rev-vdW-DF2 predicts that molybdite (MoO₃) (+0.8% biaxial strain in the (010) plane) has a V/N of 12.9 Å³ per atom. In the lab, unstrained MoO3 (Pnma) shows a volume of 12.68 Å³/atom (diffraction).
HSE06 hybrid DFT gives CdGeO3 (Pnma) (on the lattice of CdSnO3) a calculated direct band gap of 1.383 eV.
DFT (PBEsol) predicts that AlAs (I4/mmm) has a heat of formation of -0.24 eV atom⁻¹. As measured, AlAs (zincblende, F-43m) has a formation enthalpy of -116.3 kJ/mol (300 K).
DFT-LDA gives S₂Se₃Te₃W₄ (Pm) a harmonic mean of the directional hole effective masses of 0.902 mₑ.
HSEsol gives La₂NiPdPt₈ (P6/mmm) (-2% biaxial strain in the (10-10) plane) a calculated E_gap of 0.00 eV.
DFT (PBEsol) predicts that RhTa₂Te₆ (C2/m) has a calculated E_gap of 0.00 eV.
vdW-DF3-opt2 gives AsNiPZr₂ (P6₃/mmc) a density of electronic states g(E) within roughly 0.2 eV on either side of the Fermi level of 0.194 states/eV per atom.
DFT (PBEsol) gives Pb₅Se₄Te (P3m1) (on the lattice of Hg5Se4Te) a density of electronic states g(E) within roughly 0.4 eV on either side of the Fermi level of 0.289 states/eV per atom.
r2SCAN meta-GGA gives As₂CaLaPd₂ (P3̄m1) (-2.25% biaxial strain in the (0001) plane, other dimensions held) a density of electronic states g(E) within roughly 0.2 eV on either side of the Fermi level of 0.222 states/eV per atom, a strain-induced change in total energy of 20.66 meV per atom and an avg. in-plane stress (+ = tension) of -7.044 GPa.
BEEF-vdW predicts that C4N5S3 (P-1) (at 1.5 GPa) has a density of electronic states g(E) within roughly 0.4 eV on either side of the Fermi level of 0.173 states/eV per atom.
rev-vdW-DF2 predicts that InSbSe₄ (C2/m) has a density of electronic states g(E) within roughly 0.2 eV on either side of the Fermi level of 0.471 states/eV per atom.
HSE06 hybrid DFT predicts that L12 NbCo3 (Pm-3m) has a calculated E_gap of 0.00 eV.
mBJ gives Cs4Ag2AsP (Amm2) a harmonic mean of the directional hole effective masses of 1.525 mₑ.
r2SCAN+D3(BJ)+SOC predicts that AuCuPd₂Sn₂ (P3m1) (-0.5% uniaxial strain along [1-100]) has a density of electronic states g(E) within roughly 0.2 eV on either side of the Fermi level of 0.286 states/eV per atom, a strain-induced change in total energy of -0.464 meV per atom and a tension-positive uniaxial stress of -1.226 GPa.
HSE06 hybrid DFT gives GaLi₃N₂ (Ia3̄) a calculated E_gap of 3.76 eV. Measurements on it find an optical gap of 4.15 eV (optical absorbance).
HSE06 hybrid DFT predicts that Ca₄O₁₂TiZr₃ (P4/mmm) (at 2 GPa) has a calculated E_gap of 3.15 eV.
r2SCAN+SOC predicts that Mo₃Nb (Immm) has a density of electronic states g(E) within roughly 0.2 eV on either side of the Fermi level of 0.463 states/eV per atom.
SCAN0 predicts that Ga5AlN2As4 (P3m1) (remark: doubtful: the k-mesh, or the interpolation on it, may be too coarse) has a calculated direct band gap of 0.471 eV.
HSE06 hybrid DFT predicts that Br₃Rb (R3̄m) (on the lattice of KBr3) has a calculated direct band gap of 3.674 eV, a second-order elastic constant C11 of 10.63 GPa, a second-order elastic constant C12 of 11.16 GPa, a second-order elastic constant C13 of 12.59 GPa, a second-order elastic constant C33 of 22.07 GPa and a second-order elastic constant C44 of -1.19 GPa.
revTPSS predicts that a sheet of Sb4SSeTe4 (-1% uniaxial strain along a shortest lattice vector) (remark: doubtful) has an E_vac − E_VBM of 4.94 eV.
MACE-MPA-0 (machine-learned potential) predicts that NbPd₄Ti (C2/m) (remark: without LO-TO splitting) has an ω_max(Γ) of 226 cm^-1.
r2SCAN0 gives AgCdCuGeSe₂Te₂ (P1) (-1% uniaxial strain along [010]) a calculated direct band gap of 1.475 eV.
DFT-LDA gives Co₇Mo (P6̄m2) a magnetic moment of 0.77 μB per atom.
DFT (PBEsol) gives Ca₂MgMoO₆ (C2/m) a heat of formation of -2.70 eV atom⁻¹.
optB88-vdW predicts that Co₄CrGa₃ (P4/mmm) (remark: doubtful: it includes the strain energy of another functional's geometry) has a heat of formation of -0.15 eV atom⁻¹.
TASK predicts that Ag₂AsBiSe₄ (Imma) has a calculated E_gap of 0.24 eV.
TPSSh predicts that BiCd₂GaO₆ (R3) (on the lattice of Mg2GaBiO6) has a calculated direct band gap of 1.497 eV.
r2SCAN meta-GGA predicts that PdSrTl (P6̄2m) (remark: without LO-TO splitting) has an ω_max(Γ) of 133 cm^-1.
GW (G0W0 from r2SCAN) predicts that Cr₅RbS₈ (C2/m) has a calculated E_gap of 1.76 eV.
r2SCAN meta-GGA predicts that CuGaIrZn (I4̄m2) (+2.4% biaxial strain in the (001) plane) has a density of electronic states g(E) within roughly 0.2 eV on either side of the Fermi level of 0.331 states/eV per atom, an average v_F of 7.435 10⁵ m/s, a strain-induced change in total energy of 5.790 meV per atom and an avg. in-plane stress (+ = tension) of 2.129 GPa.
DFT-LDA predicts that CoCuRbTe₂ (I4̄m2) (on the lattice of RbCuMnTe2) has a calculated E_gap of 0.00 eV.
DFT-LDA predicts that AuC₆F₅ (Cmcm) has a conduction-band effective mass of 0.88 mₑ.